DFT results

crystal  symmetry  case  functional  bulk modulus B [GPa]  observed
dolomite CaMgC2O6  -  at p = 8 GPa  PBEsol  133  CaMgC2O6 (dolomite, ordered, R-3) at ambient pressure: bulk modulus = 94.9 GPa (single crystal, ultrasonic)
CsCl-type NiAl  -  at p = 5 GPa  PBEsol  196  NiAl (Pm-3m) at ambient pressure: bulk modulus = 158 GPa
tetragonal HfSiO4  I41/amd, no. 141  at p = 3 GPa  PBEsol  245  -
tetragonal TaIrCo2  P4/mmm, no. 123  -  PBEsol  299  -
Ni3Sc2S2  R-3m  -  PBEsol  108  -
hexagonal diamond Si  P63/mmc  -  PBEsol  94  Si (diamond, Fd-3m): bulk modulus = 98 GPa
cubic K3Ba  Fm-3m, no. 225  -  PBEsol  5  -
tetragonal HfNi2Si2  I4/mmm, no. 139  -  PBEsol  190  -